A15 V3Sb [Pm-3n] by GGA-PBEsol → atomic volume 14.4 Å³ per atom; vs experimental value: volume = 14.71 Å³/atom (diffraction)
zinc silicon nitride [R3m], -4.5% biaxial strain in the (0001) plane by SevenNet-l3i5+D3(BJ) (machine-learned potential) → atomic volume 9.8 Å³ per atom
ZrPtGe [F-43m] by GGA-PBE → atomic volume 20.0 Å³ per atom; vs experimental value: ZrPtGe (Pnma): volume = 16.91 Å³/atom (295 K, diffraction)
NaHg2 [Fd-3m] by GGA-PBEsol → atomic volume 25.2 Å³ per atom; vs experimental value: NaHg2 (P6/mmm): volume = 23.58 Å³/atom (diffraction)
Rh [Fm-3m] by GGA-PBEsol → atomic volume 13.5 Å³ per atom; vs experimental value: volume = 13.75 Å³/atom (diffraction)
bcc elemental silver by GGA-PBE → atomic volume 18.0 Å³ per atom; vs experimental value: Ag (Fm-3m): volume = 17.05 Å³/atom (293 K, diffraction)
AuIn2 [Fm-3m], -2% biaxial strain in the (001) plane by GGA-PBEsol → atomic volume 22.9 Å³ per atom; vs experimental value: unstrained AuIn2 (Fm-3m): volume = 22.91 Å³/atom (diffraction)
chalcopyrite-type LiPN2 by MACE-MPA-0 (machine-learned potential) → atomic volume 9.5 Å³ per atom; vs experimental value: volume = 9.31 Å³/atom (diffraction)